| compound | symmetry | expt. | theory | volume [Å³/atom] |
|---|---|---|---|---|
| Ba3Ga3Si2 | Cmcm, no. 63 | - | r²SCAN | 28.6 |
| SrPdGe2 | R-3m, no. 166 | - | r²SCAN | 22.0 |
| Ba2Pd3ZnSb4 | P-4m2, no. 115 | - | r2SCAN+rVV10 | 24.4 |
| Tl2NpPuSe4 | P2/m, no. 10 | - | r2SCAN+rVV10 | 30.0 |
| ScZrAs | P4/nmm, no. 129 | - | r²SCAN | 20.2 |
| SrCaMnTe3 | Cmcm, no. 63 | - | r2SCAN+rVV10 | 31.8 |
| NiNpSn2O8 | Cmmm | - | r2SCAN+U | 12.4 |
| Ba3Au2P4 | C2/m, no. 12 | - | r2SCAN+rVV10 | 24.7 |
| Pd3InO6 | Cmmm, no. 65 | - | r²SCAN | 11.6 |
| LaZn13 | Fm-3c, no. 226 | - | r²SCAN | 15.6 |
| RhTi3S6 | R-3 | - | r²SCAN | 17.3 |
| Sr2Cu2Sn3 | Cmcm, no. 63 | - | r²SCAN | 25.3 |
| K2Sn2Ge2O7 | P-3m1 | - | r²SCAN | 17.0 |
| Ti4CON2 | P2/m | - | r²SCAN | 9.7 |
| C6H13Cl2NO5 | P2_1, no. 4 | volume 9.63 Å³/atom (293 K, diffraction) | r2SCAN+rVV10 | 9.1 |
| Cu2SnSiTe4 | Fmm2, no. 42 | - | r2SCAN+rVV10 | 28.4 |
| Mg3Zn7Al2 | R-3m, no. 166 | - | r²SCAN | 16.4 |
| CoNiSb4 | P2/m, no. 10 | - | r²SCAN | 20.7 |
| WO2Cl2 | Pmc21 | - | r2SCAN+rVV10 | 23.5 |
| Y4TiCo5 | P4/mmm | - | r²SCAN | 18.1 |
| C5H12ClN3O2 | P2_1, no. 4 | - | r2SCAN+rVV10 | 8.4 |
| UCrB4 | Pbam, no. 55 | - | r²SCAN | 9.8 |
| SrIrPtAl5 | Imm2, no. 44 | - | r²SCAN | 19.0 |
| Sc2HfIr9 | P4/mmm, no. 123 | - | r²SCAN | 15.1 |